Calculated properties

| Compound | Space group | System | measured | Theory | Remark | Result |
|---|---|---|---|---|---|---|
| Ti2Zr3O10 | C2/m | - | - | LDA | doubtful: it includes the strain energy of another functional's geometry | formation energy from the elements -3.67 eV per atom |
| tetragonal ZrO2 | - | - | band gap = 5.8 eV (tetragonal) | GW (G0W0 from PBE) | - | calculated bandgap 5.52 eV |
| KTaO3 | Pm-3m | +1.5% uniaxial strain along [110] | unstrained KTaO3 (Pm-3m): band gap = 3.42 eV | GLLB-SC | - | calculated bandgap 4.37 eV |
| CuCa2O3 | Immm | strained +3.6% in shear between [001] and [100] | - | SCAN | - | D(E) averaged from about 0.2 eV below to about 0.2 eV above EF 0.116 states/eV per atom |
| NbTi2HfSi8 | Amm2 | +3% (001) biaxial strain | - | PBEsol | - | a-axis length 7.396 Å; unit-cell parameter b 3.655 Å; lattice parameter c 13.42 Å; density ρ 5.419 g/cm³; avg. NN distance rNN 2.565 Å; smallest first-neighbour distance of hafnium 2.705 Å |
| BaSrRu2O6 | Imm2 | -1% biaxial strain in the (001) plane | - | HSE06 | - | magnetization M 0.40 Bohr magnetons per atom |
| GaCsOSe | Pmm2 | - | - | PBEsol | - | formation energy from the elements -1.09 eV per atom |
| SnWSe4 | P-6m2 | ε_biax = +2.4% in the (0001) plane, all other strains zero | - | LDA | doubtful | energy difference ΔE with respect to the unstrained lattice 13.64 meV atom⁻¹ |
| OI-HfO2 | - | +1.6% (100) biaxial strain | - | SevenNet-0 (machine-learned potential) | - | energy difference ΔE with respect to the unstrained lattice 5.027 meV atom⁻¹; ⟨σ∥⟩ (tension positive) 4.475 GPa |
| GaReBe4 | F-43m | - | - | MACE-MPA-0 (machine-learned potential) | - | incompressibility 231 GPa |
| GaInSe3 | P63/mmc | - | - | PBEsol | - | incompressibility 63 GPa |
| Ti2CN | Imm2 | - | - | r2SCAN | - | D(E) averaged from about 0.2 eV below to about 0.2 eV above EF 0.567 states/eV per atom; mean Fermi velocity ⟨vF⟩ 2.863 10⁵ m/s |
| WNb2TaC4 | R3m | - | - | PET-OMAD-S (machine-learned potential) | - | C44 182.7 GPa |
| As3Sb | Pm | at 2 gigapascals | - | PBE+D3(BJ) | - | lowest ω_opt(Γ) (< 0 if imaginary) 61.01 cm^-1 |
| B20 CoSi | - | +1.2% (001) biaxial strain | - | PBEsol | - | lowest ω_opt(Γ) (< 0 if imaginary) 191.9 cm^-1 |
| SnHf2O6 | P-3m1 | - | - | SCAN | - | directionally averaged hole effective mass (harmonic mean) 0.962 mₑ |
| ZrGeSi4O12 | C2 | - | - | rigid-ion Morse (force field) | without LO-TO splitting | highest-frequency Γ mode without LO–TO splitting 1061 cm^-1 |
| NbTa3CN3 | Cm | at 3 gigapascals | - | r2SCAN | - | D(E) averaged from about 0.2 eV below to about 0.2 eV above EF 0.269 states/eV per atom |
| Ge2S2TeSe | - | free-standing 2D crystal, in-plane εxx = εyy = +1.6% | - | PBE | doubtful | vacuum work function 5.03 eV |
| GaInSeTe | P-6m2 | - | - | PBE+D3(BJ) | - | arithmetic mean of the Voigt and Reuss shear moduli 15.44 GPa; VRH Young's modulus 38.87 GPa; C11 67.60 GPa; C12 19.62 GPa; C13 10.86 GPa |
| wurtzite SiGe | P63mc | - | - | PBE+D2 | doubtful: it includes the strain energy of another functional's geometry | relative energy E_rel (reference: Cm structure) 16.32 meV atom⁻¹ |
| MnSO4 | Cmcm | no spin | - | r2SCAN | - | calculated bandgap 0.00 eV |
| MoWS4 | P-3m1 | - | MoWS4 (alloy, P63/mmc): band gap = 1.4 eV (photoluminescence at ambient conditions) | HSEsol | - | calculated bandgap 1.31 eV |
| Pt2Pd2GeSi | Cm | - | - | PET-MAD-S 1.6 (machine-learned potential) | doubtful | formation energy from the elements -0.59 eV per atom |